When Nb8Cr (space group I4/mmm, tetragonal) is calculated with DFT-r2SCAN (remark: without LO-TO splitting), the maximum zone-center phonon frequency (no LO-TO splitting) is 211 cm^-1.
When VO (space group P4/nmm) is calculated with DFT-r2SCAN (remark: without LO-TO splitting), the maximum zone-center phonon frequency (no LO-TO splitting) is 504 cm^-1.
Experiment gives Cu3N (cubic anti-ReO3, Pm-3m) a highest zone-centre phonon of 629.1 cm⁻¹ (film, FTIR reflectivity and transmissivity). We ran PBEsol+U on cubic Cu3N ((110)-plane biaxial strain: +2.4%) (remark: without LO-TO splitting) and found that its maximum zone-center phonon frequency (no LO-TO splitting) is 694 cm^-1.
When CuSn2GaO4 (space group C2/m) (+3% uniaxial strain along [001]) is calculated with DFT-HSE06 (remark: without LO-TO splitting), the maximum zone-center phonon frequency (no LO-TO splitting) is 641 cm^-1.